First-principles data

MACE-MPA-0 (machine-learned potential) predicts that rock salt NTh in Fm$\bar{3}$m, No. 225 (remark: without LO-TO splitting) has an ω$_{max}$(Γ) of 277 cm^-1.

GGA-PBE predicts that defect chalcopyrite Ga$_{2}$Se$_{4}$Zn in I$\bar{4}$, No. 82 (+3% biaxial strain in the (001) plane) (remark: without LO-TO splitting) has an ω$_{max}$(Γ) of 236 cm^-1. Experimentally, unstrained Ga2Se4Zn (I-4) has a highest zone-centre phonon of 259 cm⁻¹ (room-temperature Raman).

rev-vdW-DF2 gives AsClInSc in R3m, No. 160 (at 2 GPa) (remark: without LO-TO splitting) an ω$_{max}$(Γ) of 372 cm^-1.

CHGNet 0.3.0 (machine-learned potential) predicts that open-framework Si (Si24) (remark: without LO-TO splitting) has an ω$_{max}$(Γ) of 375 cm^-1. As measured, Si (diamond, Fd-3m) has a highest zone-centre phonon of 521 cm⁻¹ (Raman scattering).

MACE-MPA-0 (machine-learned potential) predicts that CsNb$_{2}$O$_{7}$Sc in P4/mmm, No. 123 (remark: without LO-TO splitting) has an ω$_{max}$(Γ) of 868 cm^-1.

MACE-MPA-0 (machine-learned potential) predicts that HgTe in F-43m (+1.6% uniaxial strain along [110], other dimensions held) (remark: without LO-TO splitting) has an ω$_{max}$(Γ) of 95 cm^-1. Experiment gives HgTe (zinc blende, F-43m) a highest zone-centre phonon of 116 cm⁻¹ (film, 1.5 K, resonant Raman scattering).

DFT-LDA gives ordered Si$_{0.5}$Ge$_{0.5}$ in Pmma, No. 51 (remark: without LO-TO splitting) an ω$_{max}$(Γ) of 492 cm^-1. As measured, Si0.5Ge0.5 (diamond-type random alloy, Fd-3m) has a highest zone-centre phonon of 490 cm⁻¹ (film, 300 K, Raman scattering).

PET-MAD-S 1.6 (machine-learned potential) gives Cd2Ag3In3 in P-6m2 (remark: without LO-TO splitting) an ω$_{max}$(Γ) of 151 cm^-1.

PET-OMat-S (machine-learned potential) gives HfTiN2 in P4/mmm (-1.6% uniaxial strain along [110]) (remark: without LO-TO splitting) an ω$_{max}$(Γ) of 580 cm^-1.

GGA-PBEsol gives AsCd$_{2}$Cl in P3m1, No. 156 (-2% uniaxial strain along [0001]) (remark: without LO-TO splitting) an ω$_{max}$(Γ) of 211 cm^-1.

GGA-PBE gives zinc blende CdS (remark: without LO-TO splitting) an ω$_{max}$(Γ) of 218 cm^-1. Experiment gives CdS (F-43m) a highest zone-centre phonon of 246 cm⁻¹ (film, 4.1 nm, 100 K, in situ resonant Raman).

PET-OMat-S (machine-learned potential) gives AlGaNP in R3m, No. 160 (at 10 GPa) (remark: without LO-TO splitting) an ω$_{max}$(Γ) of 558 cm^-1.